{"formula": "Cu3 Ga2 Pd3", "sg": "Pmmm", "case": "(112) slab", "xc": "RPA, on RPBE's structures", "adsorption energy of H in the RPA [eV]": -0.41}
{"formula": "P3 Tb4", "sg": "R-3m", "xc": "r2SCAN+D4", "density [g/cm³]": 6.87, "energy above competing phases [meV/atom]": 25, "states at Fermi level [per eV per atom]": 0.26}
{"formula": "B19 WIr", "sg": "Pmma", "xc": "GGA-PBEsol", "bulk modulus [GPa]": 364}
{"formula": "Hg2 Mg1 Se3", "sg": "Imm2", "xc": "HSE", "calculated least direct gap [eV]": 0.97}
{"formula": "alpha-GeTe", "sg": "R3m", "xc": "r2SCANh", "volume [Å³/atom]": 28.1, "experimental value": "GeTe (Fm-3m): volume 26.81 Å³/atom (diffraction)"}
{"formula": "Gd1 Sb1 Te3", "sg": "R3m", "xc": "HSE", "calculated least direct gap [eV]": 1.10}
{"formula": "Al1 Ca7 O48 Ru16", "sg": "Cm", "case": "(111) slab", "xc": "r²SCAN", "remark": "may be polar", "surface energy [J/m2]": 0.89}
{"formula": "Lu2 O7 Pb2", "sg": "Fd-3m", "xc": "HSE", "calculated least direct gap [eV]": 2.30, "calculated band gap with spin-orbit coupling [eV]": 2.25, "density [g/cm³]": 9.93, "energy above competing phases [meV/atom]": 48}